First-principles data

| Formula | Symmetry | Functional | Result | experiment |
|---|---|---|---|---|
| Sr3Mn2O7 | I4/mmm | PBE | cell volume per atom 12.3 Å^3/atom | - |
| La3SnN | Pm-3m | HSE06 | magnetic moment 0.00 μ_B/atom | - |
| luzonite (Cu3AsS4) | - | HSEsol | magnetic moment 0.00 μ_B/atom | - |
| tetragonal USbTe | No. 129 | r2SCAN | formation enthalpy -0.96 eV per atom | - |
| Ni3Cr2O6 | C2/m | r2SCAN+U | density 5.83 g/cm3 | - |
| rhombohedral Al2La6As7 | No. 148 | r2SCAN | density 5.63 g/cm3; energy relative to competing phases 38 meV atom⁻¹; E_coh per atom 4.91 eV per atom; DOS at E_F 0.21 per eV per atom | - |
| cubic SrAg3Cs4F12 | No. 204 | PBE | cell volume per atom 19.9 Å^3/atom | - |
| Na3SbS4 | P42/nmc | r2SCAN | cell volume per atom 28.4 Å^3/atom | Na3SbS4 (P-421c): volume 23.39 Å³/atom (diffraction) |
| trigonal MoTaBa2O6 | No. 164 | r2SCAN | density 7.52 g/cm3; energy relative to competing phases 47 meV atom⁻¹; E_coh per atom 6.41 eV per atom | - |
| cubic IrFe2Si | No. 215 | r2SCAN | density 11.41 g/cm3; energy relative to competing phases 10 meV atom⁻¹; E_coh per atom 5.67 eV per atom; DOS at E_F 0.25 per eV per atom | - |
| monoclinic WSrBa2O6 | No. 12 | PBEsol | calculated E_gap 2.84 eV | - |
| LiAlS2 | Pmc21 | r2SCAN+rVV10 | density 2.09 g/cm3; energy relative to competing phases 11 meV atom⁻¹; E_coh per atom 4.34 eV per atom | - |
| Cs4Au4Hg | P-3m1 | PBE | calculated E_gap 2.10 eV | - |
| PtSnSe | Pca21 | PBE | magnetic moment 0.00 μ_B/atom | - |
| orthorhombic LuAgNaF5 | No. 20 | r2SCAN | magnetic moment 0.00 μ_B/atom | - |
| monoclinic Na2OHI | No. 11 | PBE | compression modulus 11 GPa | - |
| orthorhombic ScH6B | No. 50 | r2SCAN+D4 | magnetic moment 0.00 μ_B/atom | - |
| trigonal NiSeI | No. 156 | r2SCAN+rVV10 | highest magnetic moment on any atom 0.94 Bohr magnetons; magnetization 0.18 T; magnitude of the spin polarisation of the Fermi-level density of states 86 %; energy change from FM to the most stable non-FM ordering 11 meV per magnetic atom | - |
| hexagonal RuRe3Gd2 | No. 194 | r2SCAN | shear modulus G 46 GPa; Young modulus 128 GPa | - |
| CsCuF6 | P42/mcm | r2SCAN | magnetic moment 0.00 μ_B/atom | - |
| monoclinic KHAs2O6 | No. 5 | HSE06 | calculated direct band gap 4.75 eV; density 2.89 g/cm3; energy relative to competing phases 124 meV atom⁻¹ | - |
| monoclinic BaB2O2F4 | No. 14 | r2SCAN | magnetic moment 0.00 μ_B/atom | - |
| tetragonal InAuTe2 | No. 122 | r2SCAN+rVV10 | magnetic moment 0.00 μ_B/atom | - |
| tetragonal PdMn2 | No. 139 | r2SCAN | density 8.05 g/cm3; energy relative to competing phases 21 meV atom⁻¹; E_coh per atom 3.86 eV per atom; DOS at E_F 0.67 per eV per atom | - |
| monoclinic NiMgKF7 | No. 12 | r2SCAN | cell volume per atom 13.0 Å^3/atom | - |
| rhombohedral Al3Pd4Si | No. 146 | r2SCAN | calculated E_gap 0.00 eV | - |
| tetragonal Al3PdGd | No. 107 | r2SCAN | density 5.96 g/cm3; E_coh per atom 4.49 eV per atom; DOS at E_F 0.40 per eV per atom | - |
| tetragonal Tl5S2Br | No. 140 | r2SCAN with spin-orbit coupling | band gap calculated with r2SCAN including spin-orbit coupling 0.49 eV | - |
| tetragonal FeAgSr2O6 | No. 87 | r2SCAN+U | formation enthalpy -1.75 eV per atom | - |
| cubic CmB3C3 | No. 223 | r2SCAN | density 9.15 g/cm3; energy relative to competing phases 318 meV atom⁻¹; E_coh per atom 6.51 eV per atom | - |
| orthorhombic CoMnSmSiC | No. 38 | r2SCAN | compression modulus 143 GPa | - |
| layered NbLiO2 | - | r2SCAN | density 5.62 g/cm3; energy relative to competing phases 57 meV atom⁻¹; E_coh per atom 5.97 eV per atom | - |